Computed values

InSbSe3 [R3m], at 8 GPa
functional: r2SCAN meta-GGA
density of electronic states g(E) within roughly 0.2 eV on either side of the Fermi level: 0.328 states/eV per atom

Al4P3Sb [Amm2]
functional: GFN1-xTB (tight binding)
frequency of the lowest Γ-point optical mode (negative values denote imaginary frequencies): 28.00 cm-1

Mg4SeTe3 [P3m1]
functional: DFT-LDA
V/N: 30.6 A^3/atom

HgAgO [F-43m, cubic]
functional: SevenNet-0 (machine-learned potential)
frequency of the lowest Γ-point optical mode (negative values denote imaginary frequencies): -94.45 cm-1

KScTi2O6 [P4/mmm, tetragonal]
functional: HSE06 hybrid DFT
theoretical band gap E_g: 2.83 eV

Ti3W3Al2C4 [P-3m1, trigonal]
functional: r2SCAN meta-GGA
a-axis lattice constant: 3.018 Å
c: 18.70 Å
ρ_calc: 8.976 g/cm^3
⟨d_NN⟩: 2.226 Å

spinel titanium(IV) sulfide, +0.75% biaxial strain in the (001) plane
functional: MACE-MPA-0 (machine-learned potential)
V/N: 20.2 A^3/atom
experimental value: unstrained TiS2 (C2/m): volume = 39.12 Å³/atom (diffraction)

LuPO4 [P6222]
functional: DFT (PBEsol)
electron effective mass m*: 0.52 mₑ